rhombohedral N5Nb2TiZr2 (R-3m, #166) by GGA-PBE (remark: doubtful: the k-mesh, or the interpolation on it, may be too coarse) => density of states within about 0.2 eV of the Fermi level 0.359 states/eV per atom
MgZn2O3 (P3m1), -4.5% biaxial strain in the (10-10) plane, other dimensions held by GGA-PBE => electron effective mass 0.25 electron masses
orthorhombic GeO4Ti (Cmmm, #65) by GGA-PBEsol (remark: doubtful) => static dielectric constant 65.2
orthorhombic ordered Si0.5Ge0.5 (Pmna, #53) by GFN1-xTB (tight binding) (remark: without LO-TO splitting) => highest zone-center phonon 438 cm⁻¹; vs measured: Si0.5Ge0.5 (diamond-type random alloy, Fd-3m): highest zone-centre phonon 490 cm⁻¹ (film, 300 K, Raman scattering)
trigonal SSe5Sn3 (P3m1, #156), (0001) biaxial strain, ε = -2% by PBE+D3(BJ) => energy relative to the unstrained cell 7.871 meV/atom, mean in-plane stress, positive in tension -2.584 GPa
rhombohedral Nb2S2SeTe (R3m, #160), (0001) biaxial strain, ε = +1.5% by PBE+D3(BJ) => strain normal to the (0001) plane -0.364 %
YNbO4 (Cmmm) by GGA-PBEsol => hole mass (harmonic mean over directions) 2.249 m_e
Ta3Mn3Al2 (R3m) by PET-OMat-S (machine-learned potential) => shear modulus (Hill average) 55.04 GPa, Young's modulus (Hill average) 148.0 GPa, elastic constant C11 248.5 GPa, elastic constant C12 117.1 GPa, elastic constant C13 110.0 GPa, elastic constant C33 256.7 GPa
trigonal PtS2Se4Sn2 (P3m1, #156) by rev-vdW-DF2 => lattice constant a 3.773 Å, lattice constant c 16.93 Å, density 6.465 g/cm³, mean distance to the nearest neighbour 2.621 Å
tetragonal O2Zr (P4_2/nmc, #137), (001) biaxial strain, ε = -3.6% by GGA-PBE => calculated band gap 4.36 eV; vs measured: unstrained O2Zr (tetragonal, P42/nmc): band gap 5.8 eV
orthorhombic NbO8Ti2Zr (C222, #21), (010) biaxial strain, ε = +1.6% by GGA-PBE (remark: doubtful: the average over energy may be far from the value at the Fermi level itself, and can even change the other way) => density of states within about 0.4 eV of the Fermi level 0.351 states/eV per atom
trigonal In6N5P (P31m, #157) by PET-OMAD-S (machine-learned potential) => elastic constant C44 38.42 GPa, Poisson's ratio (Hill average) 0.327, Vickers hardness (empirical estimate) 6.811 GPa, longitudinal speed of sound in a polycrystal 5.204 km/s, transverse speed of sound in a polycrystal 2.639 km/s, elastic Debye temperature 343.3 K
monoclinic NbO8V3 (Cm, #8) by GGA-PBEsol (remark: doubtful) => largest spin moment on one atom 1.115 μB
ZrTiSe4, sheet, +1% biaxial strain in its plane by GGA-PBEsol => energy relative to the unstrained cell 1.865 meV/atom, mean in-plane stress, positive in tension 0.796 N/m
BaCa2PAs (P4mm), +0.8% biaxial strain in the (100) plane by PBE+D3 => calculated band gap 1.62 eV
trigonal AlGa3In2N6 (P31m, #157), [1-100] axis strained uniaxially by +1.5% by PET-OMat-S+D3(BJ) (machine-learned potential) => energy relative to the unstrained cell 2.059 meV/atom, uniaxial stress, positive in tension 3.399 GPa
orthorhombic NbO8TiV2 (Cmmm, #65) by r2SCAN+D3(BJ) => calculated band gap 0.00 eV
trigonal ordered Hf0.5Ti0.5S2 (P-3m1, #164), [0001] axis strained uniaxially by -1.2% by optB88-vdW (remark: doubtful: the gap is so narrow that the bands may be inverted) => hole mass (harmonic mean over directions) 0.588 m_e
monoclinic Cu2MoNa2O6 (C2, #5) by PET-OMat-S (machine-learned potential) => volume 12.7 Å³ per atom
TiSnSe4, sheet, -1% biaxial strain in its plane by LDA (VWN) => density of states within about 0.2 eV of the Fermi level 0.209 states/eV per atom
orthorhombic PdSSe (Pca2_1, #29), (001) biaxial strain, ε = +0.75% by GGA-PBE => calculated band gap 0.00 eV; vs measured: unstrained PdSSe (PdS2 type): band gap 0.65 eV
orthorhombic ZnSiN2 (Pna21) by revPBE+D3(BJ) => volume 10.3 Å³ per atom
cubic NiSi (Fm-3m, #225) by MACE-MPA-0 (machine-learned potential) => formation energy 0.00 eV per atom; vs measured: NiSi (Pnma): formation enthalpy -20.6 kcal/mol (298 K)
tetragonal Al2HfO6Sr (P4/mmm, #123) by GGA-PBEsol => volume 9.9 Å³ per atom
trigonal ordered ZnS0.875Se0.125 (P3m1, #156), at p = 5 GPa by GGA-PBEsol => lattice constant a 3.739 Å, lattice constant c 24.48 Å, density 4.630 g/cm³, mean distance to the nearest neighbour 2.283 Å, shortest distance from Se to its first shell of neighbours 2.352 Å, longest distance from Se to its first shell of neighbours 2.386 Å
hexagonal GeIr3Si2Ti3 (P-62m, #189) by MACE-MPA-0 (machine-learned potential) => elastic constant C44 96.47 GPa, Poisson's ratio (Hill average) 0.330, longitudinal speed of sound in a polycrystal 5.272 km/s, transverse speed of sound in a polycrystal 2.658 km/s, elastic Debye temperature 360.4 K
tetragonal GePbSe4Zn (I-4, #82) by PET-MAD-S 1.6+D3(BJ) (machine-learned potential) (remark: without LO-TO splitting) => highest zone-center phonon 270 cm⁻¹
tetragonal InTe (I4/mcm, #140), (001) biaxial strain, ε = +1% by GGA-PBEsol => lowest optical phonon at the zone centre (negative if imaginary) -39.95 cm⁻¹
monoclinic IrLi2O3 (C2/m, #12) by GGA-PBEsol => density 5.522 g/cm³, mean distance to the nearest neighbour 1.875 Å, lattice constant a 9.893 Å, lattice constant b 5.974 Å, lattice constant c 5.249 Å, β of the conventional cell 99.89 °
Na5InGe2 (P21/m) by GGA-PBEsol => formation energy -0.09 eV per atom
orthorhombic ordered In0.5Al0.5N (Pmn2_1, #31), (001) biaxial strain, ε = +1.5% by PBE+D3(BJ) => hole mass (harmonic mean over directions) 0.418 m_e
monoclinic ordered Ga0.5Al1.5O3 (Cm, #8), (001) biaxial strain, ε = -0.75% by GGA-PBEsol => electron effective mass 0.35 electron masses